[r2SCAN meta-GGA] PdNb2O6 in Immm: V/N = 12 Å3/atom
[r2SCAN+rVV10] Sr2Ga2Se in R-3m: net transport spin polarization along the majority-spin direction = 0.0 %, √⟨v_F²⟩ = 4.82 10⁵ m/s, lowest plasma frequency ωp along any direction = 0.44 eV, resistivity × mean free path (ρλ) = 41.6 10⁻¹⁶ Ω m², product of bulk resistivity and mean free path along the most favourable axis = 28.1 10⁻¹⁶ Ω m², largest principal plasma frequency = 3.08 eV
[r2SCAN+U] FeAlO3 in R3c: V/N = 9 Å3/atom [expt.: FeAlO3 (Pna21): volume 9.85 Å³/atom (298 K, diffraction)]
[HSE06 hybrid DFT] KSbF4 in P4/nmm: calculated band gap = 1.2 eV
[HSE06 hybrid DFT] Rb3MoN3 in C2/m: calculated band gap = 2.3 eV
[r2SCAN meta-GGA] Hf3IrAu2Al3 in P3m1: ΔEf = -0.7 eV atom⁻¹
[HSE06 hybrid DFT] Ba3Ir2H12 in P-3m1: calculated lowest direct bandgap = 4.50 eV
[r2SCAN, of the electrons alone, at long wavelengths] scandium aluminate in R-3: refr. index = 1.960, linear birefringence = 0.050